First-principles data

LiCrS2 (space group C2/m), -0.8% biaxial strain in the (001) plane by PBEsol => cell volume per atom 14.8 Å3/atom [experiment: unstrained LiCrS2 (P-3m1): volume 15.57 Å³/atom (diffraction)]
Pb3ZrTi2O9 (space group P4/mmm) by PBEsol => cell volume per atom 12.8 Å3/atom
Bi2RuFeO6 (space group R3) by LDA => cell volume per atom 11.7 Å3/atom
Ga3YN4 (space group Cm) by GFN1-xTB (tight binding) (remark: doubtful: it relaxed to a cell whose proportions differ from the given one's by over 8%) => cell volume per atom 11.4 Å3/atom
Mg4ZnSe5 (space group I4/m) by PBE+D3(BJ) => cell volume per atom 20.2 Å3/atom
cubic perovskite AgMgF3 (space group Pm-3m) by LAK => cell volume per atom 12.0 Å3/atom
Ga2SeS (space group P-6m2) by PBE+D3(BJ) => cell volume per atom 23.2 Å3/atom
AgAu2Sn (space group F-43m) by PBEsol => cell volume per atom 18.6 Å3/atom
ruthenium (Ru) by r2SCAN => cell volume per atom 13.5 Å3/atom [experiment: volume 13.55 Å³/atom (diffraction)]
Mo10Ge3Si3 (space group Fmm2), -3.6% uniaxial strain along [100] by PBE => cell volume per atom 14.6 Å3/atom
In3GaSe4 (space group Pm) by PET-MAD-S 1.6+D3(BJ) (machine-learned potential) => cell volume per atom 27.9 Å3/atom
Sr3TiRu2O9 (space group Cmmm), +0.75% uniaxial strain along [100] by SevenNet-0 (machine-learned potential) => cell volume per atom 12.5 Å3/atom
Ti4AlN3 MAX phase, +2% biaxial strain in the (0001) plane by GFN1-xTB (tight binding) => cell volume per atom 10.5 Å3/atom [experiment: unstrained Ti4AlN3 (P63/mmc): volume 11.33 Å³/atom (diffraction)]
Ru7Ni (space group Im-3m) by PET-OMat-S (machine-learned potential) => cell volume per atom 13.9 Å3/atom
HfZr2NbO8 (space group P-4m2), -1% biaxial strain in the (110) plane by MACE-MPA-0 (machine-learned potential) => cell volume per atom 11.2 Å3/atom
sodium tetrachloroindate (NaInCl4) (space group R-3m), at 1.5 GPa by PBEsol => cell volume per atom 22.7 Å3/atom
HfZr2SiO8 (space group P-4m2) by SevenNet-0 (machine-learned potential) => cell volume per atom 10.9 Å3/atom
SnSSe (space group Imm2) by PBE+D3(BJ) => cell volume per atom 22.9 Å3/atom
SnSiO4 (space group P2), -2.4% biaxial strain in the (100) plane by rigid-ion Morse (force field) => cell volume per atom 14.3 Å3/atom
famatinite Cu3SbS4 (space group I-42m), +1.5% biaxial strain in the (100) plane by PET-OMat-S (machine-learned potential) => cell volume per atom 20.0 Å3/atom [experiment: unstrained Cu3SbS4 (I-42m): volume 19.49 Å³/atom (diffraction)]
Li7NbO6 (space group R3) by PBE => cell volume per atom 9.4 Å3/atom
GaAl2BN4 (space group Aem2) by PET-OMat-S (machine-learned potential) => cell volume per atom 9.6 Å3/atom
Cd6Se3TeS2 (space group P2) by Stillinger-Weber (force field) => cell volume per atom 26.6 Å3/atom
h-boron nitride (space group P63/mmc), +1.2% biaxial strain in the (0001) plane by r²SCAN+rVV10 => cell volume per atom 9.1 Å3/atom [experiment: unstrained BN (P63/mmc): volume 9.04 Å³/atom (diffraction)]